DFT results

formula & symmetry & system & method & remark & result & measured \\
\hline
Y$_{2}$InHf$_{2}$N$_{5}$ & #166 & - & SevenNet-l3i5 (machine-learned potential) & without LO-TO splitting & highest phonon wavenumber at q = 0 (without LO–TO splitting) 611 cm^-1 & - \\
Mn$_{2}$Pt$_{2}$GaBi & #160 & antiferromagnetic order between adjacent (0001) planes & DFT (PBE) & - & atomic volume 20.1 A^3/atom & - \\
NiPS3 & C2/m & +1% biaxial strain in the (001) plane & r²SCAN+rVV10 & - & computed minimum direct energy gap 1.651 eV & unstrained NiPS3 (monoclinic layered, C2/m): band gap = 1.8 eV (single crystal, spectroscopic ellipsometry) \\
RuNiAl4 & R-3m & - & rSCAN & - & density of states N(E) averaged over approximately E$_{F}$ ± 0.2 eV 0.524 states/eV per atom & - \\